MnSe (space group P4/nmm, No. 129)
functional: r2SCAN+rVV10
volume: 23.1 Å³/atom
measured: MnSe (P63mc): volume 24.70 Å³/atom (diffraction)

1H-CaAlSi (space group P-6m2)
functional: r2SCAN+rVV10
volume: 22.1 Å³/atom

ZrTl (space group P4/mmm)
functional: r²SCAN
density: 10.90 g/cm³
energy above competing phases: -9 meV/atom
cohesive energy: 4.05 eV/atom
states at Fermi level: 0.58 per eV per atom

InSn2I5 (space group I4/mcm)
functional: r2SCAN, averaged at 300 K
mean hole mass: 0.89 mₑ

La2Au2In (space group P4/mbm)
functional: r²SCAN
net magnetic moment: 0.00 μB/atom

K2SiO3 (space group Cmcm, No. 63)
functional: r2SCAN+rVV10
density: 2.63 g/cm³
cohesive energy: 5.09 eV/atom
measured: K2SiO3 (orthorhombic): density 2.417 g/cm³

Ba2Bi (space group I4/mmm, No. 139)
functional: r2SCAN+rVV10
share of sunlight that a flat surface absorbs: 66 %
plasmonic quality −ε1/ε2 at 800 nm: 0.00

Li6ScAl2 (space group P-3m1, No. 164)
functional: r²SCAN
density: 1.51 g/cm³
energy above competing phases: 62 meV/atom
cohesive energy: 2.41 eV/atom
states at Fermi level: 0.26 per eV per atom

Cs2IrReO8 (space group I-42m, No. 121), spin polarisation off
functional: r²SCAN
volume: 22.1 Å³/atom

Ba2Tl3Al (space group P3m1, No. 156)
functional: r²SCAN
density: 7.66 g/cm³
energy above competing phases: 50 meV/atom
cohesive energy: 2.74 eV/atom
states at Fermi level: 0.08 per eV per atom

AlSnAsO6 (space group P312)
functional: HSE06
formation energy: -1.91 eV/atom

LiCaP (space group Pnma)
functional: HSE06+D3
formation energy: -1.27 eV/atom